According to PBEsol, tetragonal O5Pb3Zr (space group #140) has a volume of 16.0 A^3/atom.

At the MACE-MPA-0 (machine-learned potential) level, rock-salt ZrN (space group Fm-3m) (+0.75% uniaxial strain along [001]) shows a volume of 12.3 A^3/atom. When unstrained ZrN (Fm-3m) is measured, the volume is 11.99 Å³/atom (diffraction).

According to PET-MAD-S 1.6 (machine-learned potential), lithium niobite (LiNbO2) (-1% biaxial strain in the (11-20) plane) has a volume of 9.4 A^3/atom. In experiments on unstrained LiNbO2 (P63/mmc), the volume is 9.66 Å³/atom (diffraction).

At the Stillinger-Weber (force field) level, hawleyite (CdS) (+0.75% uniaxial strain along [111]) shows a volume of 24.9 A^3/atom. Experiment gives unstrained CdS (F-43m) a volume of 24.81 Å³/atom (diffraction).